{"compound": "β-NiZn", "space_group": "Pm-3m", "method": "DFT-r2SCAN", "remark": "without LO-TO splitting", "top zone-centre optical mode [1/cm]": 250}
{"compound": "NiSn3P4", "space_group": "I-42m", "method": "MACE-MPA-0 (machine-learned potential)", "remark": "without LO-TO splitting", "top zone-centre optical mode [1/cm]": 319}
{"compound": "zinc monoselenide (ZnSe)", "space_group": "P4/nmm", "system": "biaxially strained by +3% in the (001) plane, cell otherwise fixed", "method": "PBEsol+D3(BJ)-ATM", "remark": "without LO-TO splitting", "top zone-centre optical mode [1/cm]": 232, "expt.": "unstrained ZnSe (zinc blende, F-43m): highest zone-centre phonon = 205 cm⁻¹ (powder, 300 K, Raman scattering)"}
{"compound": "B1 hafnium(III) nitride", "method": "optB88-vdW", "remark": "without LO-TO splitting", "top zone-centre optical mode [1/cm]": 482}
{"compound": "mercury(II) telluride (HgTe)", "space_group": "F-43m", "method": "DFT-PBE", "remark": "without LO-TO splitting", "top zone-centre optical mode [1/cm]": 98, "expt.": "HgTe (zinc blende, F-43m): highest zone-centre phonon = 116 cm⁻¹ (film, 1.5 K, resonant Raman scattering)"}
{"compound": "layered α-lithium aluminium oxide", "method": "rigid-ion Morse (force field)", "remark": "without LO-TO splitting", "top zone-centre optical mode [1/cm]": 849}
{"compound": "gallium monotelluride (GaTe)", "system": "ultrathin sheet, +1.5% equibiaxial in-plane strain", "method": "MACE-MPA-0+D3(BJ) (machine-learned potential)", "remark": "without LO-TO splitting", "top zone-centre optical mode [1/cm]": 244}
{"compound": "2H-zinc monosulfide", "method": "DFT-PBE", "remark": "without LO-TO splitting", "top zone-centre optical mode [1/cm]": 323, "expt.": "ZnS (F-43m): highest zone-centre phonon = 277.5 cm⁻¹ (16 K, Raman scattering)"}